| Compound | Symmetry | observed | Method | V/N [Å³ per atom] |
|---|---|---|---|---|
| TaI2Br5 | I4mm | - | r2SCAN+rVV10 | 37.6 |
| Nd6Pd13Zn4 | #229 | - | r²SCAN | 19.3 |
| La3FeCu | C2/m | - | r²SCAN | 27.9 |
| LiAgInF5 | #15 | - | r²SCAN | 14.2 |
| Ni2ScTaO6 | R3 | - | r2SCAN+U | 10.9 |
| potassium ferrate (K2FeO4) | #62 | - | r2SCAN+U | 16.2 |
| SrLa4Mg5 | #123 | - | r²SCAN | 32.6 |
| PuHfBr6 | #12 | - | r2SCAN+rVV10 | 32.2 |
| Nb5Pd4Si4 | #87 | - | r²SCAN | 15.4 |
| half-Heusler HfPtSn | - | volume 20.94 Å³/atom (diffraction) | r²SCAN | 21.3 |
| MnTcCl6 | C2 | - | r2SCAN+U+rVV10 | 24.1 |
| Au5Ga4 | #87 | - | r²SCAN | 20.5 |